Calculated properties

* tetragonal Ba2Sr2P2O (I4/mmm): SevenNet-l3i5 (machine-learned potential) minimum optical phonon frequency ω_min at the Γ point (imaginary modes negative) 31.52 cm^-1
* Ti3MoCo2SiGe2 (Pm): r2SCAN meta-GGA density of electronic states g(E) within roughly 0.4 eV on either side of the Fermi level 0.558 states/eV per atom
* monoclinic CaP4 (P21/c): r2SCAN meta-GGA atomic volume 23.2 Å^3/atom
* In5AlP4Sb2 (Pmm2): r2SCAN meta-GGA lattice parameter a 4.264 Å, cell length b 12.87 Å, c-axis length 6.048 Å
* Ni3Si4 (C2/m), (001) surface, 4.5 Å film: DFT (PBEsol) surface energy σ 1.80 J/m2
* chalcopyrite AgInSe2 (I-42d), Ir substituting for Ag, 1 in 8: HSE06 hybrid DFT (remark: doubtful: the moment doesn't fit the electron count, so bands are partly filled on this k-mesh) theoretical maximum gap around the Fermi energy 0.275 eV, theoretical HOMO-LUMO energy gap ΔE_HL 0.000 eV, total spin magnetic moment of the cell 2.25 Bohr magnetons, largest local magnetic moment (spin contribution) 1.396 Bohr magnetons [expt.: undoped AgInSe2 (I-42d): band gap = 1.24 eV (single crystal, 80 K, optical absorption edge)]
* low-temperature orthorhombic NaCN(001) surface (Pmmn), film thickness 9.7 Å: MS1 ionisation energy 7.52 eV
* trigonal Cs2KI3 (P-3m1): HSE06 hybrid DFT theoretical minimum vertical band gap 4.808 eV
* Sc2PBi (R-3m), (11-20) surface, 9.5 Å film: BEEF-vdW (remark: doubtful: it includes the strain energy of another functional's geometry) surface energy σ 1.11 J/m2
* monoclinic K2Sn2S5 (C2/c), Se-on-S substitution (SeS) (site 1 of 3), substituted fraction x = 1/20: DFT (PBEsol) (remark: doubtful: it includes the strain energy of another functional's geometry) ΔE_sub 0.06 eV
* monoclinic NiBi2F8 (C2/m), freestanding sheet, 2L: HISS (remark: not the ground state) EA 3.52 eV
* cubic SnC2N4 (Pn-3m): B3PW91 theoretical electronic band gap 5.64 eV
* hexagonal TaB2: DFT-LDA density of electronic states g(E) within roughly 0.4 eV on either side of the Fermi level 0.313 states/eV per atom
* monoclinic ordered Hf0.2Zr0.8Se2 (C2/m): rVV10 (remark: without LO-TO splitting) highest phonon wavenumber at q = 0 (without LO–TO splitting) 235 cm^-1
* Cu3AgV4O12 (Im-3): DFT (PBEsol) density of electronic states g(E) within roughly 0.4 eV on either side of the Fermi level 0.389 states/eV per atom
* tetragonal Ba2Pt3AgSn4 (P-4m2), Zn-on-Sn substitution (ZnSn) (site 1 of 3), substituted fraction x = 1/16: r2SCAN meta-GGA lattice parameter a 4.760 Å, c-axis length 10.81 Å, average of the 4 shortest interatomic distances from the doping site 2.704 Å, volume change per atom -0.725 %
* orthorhombic NiGa2Al (Cmcm): PET-OMat-S (machine-learned potential) minimum optical phonon frequency ω_min at the Γ point (imaginary modes negative) 91.05 cm^-1
* orthorhombic V3Rh2 (Fmmm): DFT (PBEsol) atomic volume 13.2 Å^3/atom
* monoclinic Pd3PtGe2 (C2/c): DFT (PBEsol) (remark: doubtful: it relaxed to a cell whose proportions differ from the given one's by over 8%) density of electronic states g(E) within roughly 0.4 eV on either side of the Fermi level 0.200 states/eV per atom, VRH shear modulus G 37.19 GPa, Hill-averaged Young's modulus 104.3 GPa, Hill-averaged Poisson ratio 0.403, speed of sound (longitudinal, polycrystalline) 4.383 km s⁻¹, polycrystalline transverse sound velocity 1.770 km s⁻¹
* trigonal HfMoAs (P31m), neutral Mo vacancy (VMo), 27-atom supercell, elemental reference states: DFT (PBEsol) energy of formation 1.09 eV
* Zr2VTe6, neutral Te vacancy (next to 3 Zr) in a sheet, 27-atom cell: HISS (remark: doubtful: this k-mesh is coarse for a metal) work function φ 5.00 eV
* tetragonal FeCoNi3(100) surface (I4mm), film thickness 4.9 Å: DFT (PBEsol) magnetic moment per atom 1.30 Bohr magnetons per atom
* MnPd14Ga (P4/mmm), neutral Pd vacancy (site 4 of 5), 32-atom cell: HSE06 hybrid DFT density of electronic states g(E) within roughly 0.4 eV on either side of the Fermi level 0.515 states/eV per atom, spin polarisation of the electronic states near the Fermi level -43.62 %, largest local magnetic moment (spin contribution) 4.449 Bohr magnetons
* tetragonal RhNiCu2(100) surface (I-4m2), film thickness 5.5 Å: HSE06 hybrid DFT (remark: doubtful: it includes the strain energy of another functional's geometry) surface energy σ 1.60 J/m2